Simulation summary

We ran r2SCAN+D4 on C15 ZrCr2 and found that its K0 is 73 GPa. Measurements on it find a bulk modulus of 162 GPa (C15).
We ran vdW-DF-cx on 3R-silver gallate and found that its K0 is 153 GPa. In experiments on AgGaO2 (R-3m), the bulk modulus is 172 GPa (delafossite, powder, high-pressure X-ray diffraction).
When tetragonal titanium dodecaberyllide in I4/mmm is calculated with AM05, the K0 is 128 GPa. Experiment gives TiBe12 (I4/mmm) a bulk modulus of 117 GPa (D2b).
We ran revPBE+D3 on hexagonal W5B21 in P63/m and found that its K0 is 299 GPa.
When B1 lithium bromide is calculated with r2SCAN+D4, the K0 is 29 GPa. Experiment gives it a bulk modulus of 23.8 GPa (rocksalt, 293 K).
When monoclinic lanthanum calcium oxoborate in Cm is calculated with revTPSS, the K0 is 96 GPa.
When jacobsite (manganous ferrite) is calculated with HSE06 hybrid DFT, the K0 is 175 GPa. Measurements on MnFe2O4 (Fd-3m) find a bulk modulus of 185 GPa (spinel).
We ran r2SCAN meta-GGA on rock-salt lanthanum monotelluride and found that its K0 is 58 GPa. As measured, it has a bulk modulus of 60.6 GPa.
When Ca2Fe2O5 in Pnma is calculated with r2SCAN+U, Reuss's bound at 300 K, the K0 is 132 GPa.
We ran r2SCAN, Reuss's bound at 300 K on neighborite (sodium magnesium trifluoride) and found that its K0 is 71 GPa. Measurements on it find a bulk modulus of 75.7 GPa (perovskite, 298 K, adiabatic, Voigt-Reuss-Hill average).
When zinc-blende carborundum is calculated with B3LYP, the K0 is 218 GPa. Experimentally, it has a bulk modulus of 227 GPa (3C, Raman).
When hcp scandium in P63/mmc is calculated with HSE06+D3, the K0 is 64 GPa. Experimentally, it has a bulk modulus of 58.4 GPa (hcp, 298 K).
When CoSb3 in Im-3 is calculated with rev-vdW-DF2, the K0 is 88 GPa. Experimentally, CoSb3 (Im-3) has a bulk modulus of 84 GPa (skutterudite).
We ran r2SCAN meta-GGA on TiOCl in Pmmn and found that its K0 is 28 GPa. When TiOCl (Pmmn) is measured, the bulk modulus is 31 GPa (orthorhombic layered oxyhalide, ambient-pressure phase, 300 K, synchrotron x-ray powder diffraction).
We ran AM05 on corundum-type dititanium trioxide in R-3c and found that its K0 is 228 GPa. When it is measured, the bulk modulus is 208 GPa.
We ran PBE+D3 on Zr3Al in Pm-3m and found that its K0 is 107 GPa.
We ran revPBE on beta1-trinickel silicide and found that its K0 is 203 GPa.
When cubic zinc chromite in Fd-3m is calculated with vdW-DF-cx, the K0 is 191 GPa. When it is measured, the bulk modulus is 183.1 GPa (spinel).
When HoMnO3 in P63cm is calculated with vdW-DF-cx, the K0 is 167 GPa.
When rutile magnesium difluoride in P42/mnm is calculated with r2SCAN+D3, the K0 is 107 GPa. In the lab, it shows a bulk modulus of 101.9 GPa (298 K, ultrasonic pulse superposition).
When pyrochlore ytterbium dititanate is calculated with revPBE+D3, the K0 is 178 GPa. In the lab, it shows a bulk modulus of 219 GPa (high-pressure X-ray diffraction).
We ran r2SCANh on calcite-type iron(II) carbonate and found that its K0 is 128 GPa. Experiment gives it a bulk modulus of 123.7 GPa (siderite).
We ran PET-OMat, Reuss's bound at 300 K, on a structure that the potential relaxed and DFT didn't on V in Im-3m and found that its K0 is 163 GPa. As measured, V (Im-3m) has a bulk modulus of 162 GPa.
When C54 titanium disilicide in Fddd is calculated with revTPSS, the K0 is 157 GPa. In the lab, it shows a bulk modulus of 148.9 GPa (single crystal, Hill average of Nakamura's measured elastic constants).
When aragonite-type strontium carbonate is calculated with revTPSS, Reuss's bound, as under hydrostatic pressure, the K0 is 56 GPa. As measured, it has a bulk modulus of 58 GPa (strontianite, isothermal, pressure derivative assumed 4, DAC compression).
When cubic Laves phase HfV2 is calculated with r2SCAN+rVV10, the K0 is 122 GPa. In the lab, HfV2 (Fd-3m) shows a bulk modulus of 117 GPa (sound velocity).
We ran HSE06+D3 on hexagonal nickel sulphide (remark: D3 may have made this false) and found that its K0 is 121 GPa. Measurements on it find a bulk modulus of 156 GPa (NiAs type, diamond-anvil powder XRD).
When γ-CuBr in F-43m is calculated with LAK, the K0 is 45 GPa. When it is measured, the bulk modulus is 36.6 GPa (powder, high-pressure neutron diffraction).
We ran revPBE on Fe3P in I-4 and found that its K0 is 169 GPa. As measured, it has a bulk modulus of 162.4 GPa (tetragonal schreibersite-type, 300 K, single-crystal and powder XRD in diamond anvil cell).
When zinc-blende indium monoarsenide in F-43m is calculated with r2SCAN+D3, the K0 is 60 GPa. Experimentally, it has a bulk modulus of 58 GPa.
We ran vdW-DF3-opt2 on barite (barium sulphate) and found that its K0 is 60 GPa. Experimentally, it has a bulk modulus of 54.5 GPa (barite, adiabatic).
We ran B3LYP on rutile titanium(IV) oxide in P42/mnm and found that its K0 is 226 GPa. When it is measured, the bulk modulus is 215.5 GPa (rutile, adiabatic, ultrasonic).